DFT results

| Compound | Space group | Case | Method | Remark | Result | measured |
|---|---|---|---|---|---|---|
| BiSr2H | P4/mmm, #123 | - | HSE | doubtful: the step to a band edge, which was taken from another method's bands, may not hold here | calculated lowest direct band-gap energy E_dir 0.869 eV | - |
| MoWC | I-4m2, #119 | - | GGA-PBE | - | calculated band gap E_g 0.00 eV | - |
| Ti4CN3 | P-3m1 | - | GGA-PBEsol | - | formation energy -1.62 eV atom⁻¹ | - |
| ordered CdS0.6Se0.4 | Cm, #8 | - | Stillinger-Weber (force field) | - | volume 25.9 Å³ per atom | - |
| Pd3Nb2Se8 | Pbam | - | TPSS | doubtful | m_h* (harmonic average over directions) 0.810 m₀ | - |
| W3MoS2Se6 | P3m1 | +1.6% biaxial strain in the (0001) plane | GFN1-xTB (tight binding) | - | energy difference ΔE with respect to the unstrained lattice 5.680 meV/atom; average in-plane stress (tensile positive) 2.976 GPa | - |
| SnNb2WS8 | C2/m, #12 | - | GGA-PBEsol | - | DOS near E_F (about ±0.4 eV) 0.389 states/eV per atom | - |
| M-yttrium orthotantalate | - | - | PBE0@PBE | - | calculated band gap E_g 6.60 eV | band gap 5.0 eV (transmittance) |